- GaBNAs (Pmc21): DFT (r2SCAN) formation energy -0.22 eV atom⁻¹
- 2H-WSe2, -0.5% uniaxial strain along [11-20]: HSEsol calculated lowest direct bandgap 1.952 eV; vs lab value: unstrained WSe2 (2H, P63/mmc): smallest direct gap 1.78 eV (single crystal, 117 K, A exciton series limit, n = 2 to 5, thickness above 200 nm, exciton absorption series)
- Zr2GaN (P63/mmc): DFT (PBEsol) compression modulus 158 GPa
- BeZn2Te3 (P3m1): DFT (r2SCAN) formation energy -0.51 eV atom⁻¹
- Al3GaN2As2 (Cmm2): hybrid DFT (HSE06) electronic density of states near the Fermi level (within about 0.2 eV) 0.092 states/eV per atom
- HgAlTeI (P3m1): DFT (r2SCAN) CBM effective mass 0.32 m_e
- AlNbO4 (F-43m): LDA+U V/N 23.3 A^3/atom
- InGaP2 (P3m1): DFT (r2SCAN) (remark: without LO-TO splitting) maximum zone-center phonon frequency (no LO-TO splitting) 359 cm⁻¹; vs lab value: InGaP2 (alloy, F-43m): highest zone-centre phonon 372 cm⁻¹ (infrared transmission)
- Li2BaS2 (I4/mmm): DFT (PBEsol) (remark: without LO-TO splitting) maximum zone-center phonon frequency (no LO-TO splitting) 429 cm⁻¹
- K2Bi2O2SSe (P4mm): rev-vdW-DF2 (remark: doubtful: it includes the strain energy of another functional's geometry) formation energy -0.92 eV atom⁻¹
- MgZn3S2Te2 (R3m): PET-OMAD-S (machine-learned potential) compression modulus 53 GPa
- La2Pd2Sn (Immm): hybrid DFT (HSE06) calculated energy band gap 0.00 eV
- Cu8Ga (I4/mmm): SevenNet-l3i5 (machine-learned potential) V/N 12.1 A^3/atom
- Au4CuSn3 (Pmm2): DFT (LDA) (remark: doubtful: it relaxed to a cell whose proportions differ from the given one's by over 8%) electronic density of states near the Fermi level (within about 0.2 eV) 0.304 states/eV per atom
- Mo2SbP (Pmn21): SG4 electronic density of states near the Fermi level (within about 0.2 eV) 0.564 states/eV per atom
- Zr2O (P-3m1): PET-OMAD-S (machine-learned potential) V/N 15.6 A^3/atom